DFT results

MnAg2Sn [Fm-3m]; PET-OMat-S (machine-learned potential) (remark: without LO-TO splitting); highest optical phonon frequency at Γ 137 cm⁻¹
Lu4Co2Sn5 [C2/m]; PBEsol (remark: without LO-TO splitting); highest optical phonon frequency at Γ 261 cm⁻¹
CO2 [P4_2/mnm], pressurized to 2 GPa; PBEsol+D3(BJ)-ATM (remark: without LO-TO splitting); highest optical phonon frequency at Γ 2345 cm⁻¹; vs lab value: CO2 (alpha-CO2 (cubic), Pa-3): highest zone-centre phonon = 2344 cm⁻¹ (film, 65 K, infrared transmission spectroscopy)
Ti3Fe4 [I4/mmm]; MACE-MPA-0 (machine-learned potential) (remark: without LO-TO splitting); highest optical phonon frequency at Γ 276 cm⁻¹
ferroelectric LiTaO3 [R3c]; PBEsol (remark: without LO-TO splitting); highest optical phonon frequency at Γ 906 cm⁻¹
MgHgZnTe3 [Imm2]; SevenNet-l3i5+D3(BJ) (machine-learned potential) (remark: without LO-TO splitting); highest optical phonon frequency at Γ 259 cm⁻¹
Ti2CrRuN4 [P3m1]; SevenNet-0 (machine-learned potential) (remark: without LO-TO splitting); highest optical phonon frequency at Γ 637 cm⁻¹
Pb2MoO4 [I4/mmm]; PET-MAD-S 1.6 (machine-learned potential) (remark: without LO-TO splitting); highest optical phonon frequency at Γ 588 cm⁻¹
TaCo2 [Fd-3m]; optPBE-vdW (remark: without LO-TO splitting); highest optical phonon frequency at Γ 357 cm⁻¹
RhCo3Ni2Cu6 [I4/mmm]; MACE-MPA-0 (machine-learned potential) (remark: without LO-TO splitting); highest optical phonon frequency at Γ 246 cm⁻¹
LuZnSbO [P4/nmm]; MACE-MPA-0 (machine-learned potential) (remark: doubtful: it relaxed to a cell whose proportions differ from the given one's by over 8%; without LO-TO splitting); highest optical phonon frequency at Γ 451 cm⁻¹
Hg5ZnS4Te2 [P3m1]; GAM (remark: without LO-TO splitting); highest optical phonon frequency at Γ 280 cm⁻¹
HfZrIrCo [F-43m]; MACE-MPA-0 (machine-learned potential) (remark: not the ground state; without LO-TO splitting); highest optical phonon frequency at Γ 178 cm⁻¹
La3Au2 [I4/mmm]; PBEsol (remark: without LO-TO splitting); highest optical phonon frequency at Γ 107 cm⁻¹
Sr2Au2InGa5 [C2]; PET-OMat-S (machine-learned potential) (remark: without LO-TO splitting); highest optical phonon frequency at Γ 185 cm⁻¹
BaAuSn [P6_3/mmc]; PBEsol (remark: without LO-TO splitting); highest optical phonon frequency at Γ 155 cm⁻¹
In3Ga3PSb5 [Pmm2]; PET-OMAD-S (machine-learned potential) (remark: without LO-TO splitting); highest optical phonon frequency at Γ 209 cm⁻¹
Ta3W6Mo2 [C2/m]; PET-OMat-S (machine-learned potential) (remark: without LO-TO splitting); highest optical phonon frequency at Γ 228 cm⁻¹
CaCdZnSe3 [Imm2]; PET-OMAD-S (machine-learned potential) (remark: without LO-TO splitting); highest optical phonon frequency at Γ 253 cm⁻¹
Ga2AlB3N6 [P-62m]; PET-OMat-S+D3(BJ) (machine-learned potential) (remark: without LO-TO splitting); highest optical phonon frequency at Γ 1261 cm⁻¹
MgTaAg6 [P4/mmm]; EAM (force field) (remark: without LO-TO splitting); highest optical phonon frequency at Γ 271 cm⁻¹
KRhS2 [R3m]; PBEsol (remark: without LO-TO splitting); highest optical phonon frequency at Γ 326 cm⁻¹
C8H18N2O4 [C2/m], pressurized to 4 GPa; rVV10 (remark: without LO-TO splitting); highest optical phonon frequency at Γ 3095 cm⁻¹
Sc6Ni3Zn3BC2 [C2/m]; PET-OMat-S (machine-learned potential) (remark: without LO-TO splitting); highest optical phonon frequency at Γ 824 cm⁻¹
MnFeCo2As2 [Pmc2_1]; MACE-MPA-0 (machine-learned potential) (remark: without LO-TO splitting); highest optical phonon frequency at Γ 296 cm⁻¹
Ti3Mo2Al [P4/mmm]; HSE06 (remark: without LO-TO splitting); highest optical phonon frequency at Γ 326 cm⁻¹
NaAg2AlH6 [Fm-3m]; PET-MAD-S 1.6 (machine-learned potential) (remark: without LO-TO splitting); highest optical phonon frequency at Γ 1784 cm⁻¹
MgTa2O6 [C2/m]; CHGNet 0.3.0+D3(BJ) (machine-learned potential) (remark: without LO-TO splitting); highest optical phonon frequency at Γ 873 cm⁻¹
V7Ni [Im-3m]; PET-OMat-S (machine-learned potential) (remark: without LO-TO splitting); highest optical phonon frequency at Γ 281 cm⁻¹
γ-Li3PO4, (010) in-plane biaxial strain of +1%; r²SCAN (remark: without LO-TO splitting); highest optical phonon frequency at Γ 1146 cm⁻¹; vs lab value: unstrained Li3PO4 (Pnma): highest zone-centre phonon = 1153 cm⁻¹ (powder, infrared absorption)
RbAg2TlSe2 [P-3m1]; r²SCAN (remark: without LO-TO splitting); highest optical phonon frequency at Γ 148 cm⁻¹
ZrCoGe [P63/mmc]; PBEsol (remark: without LO-TO splitting); highest optical phonon frequency at Γ 288 cm⁻¹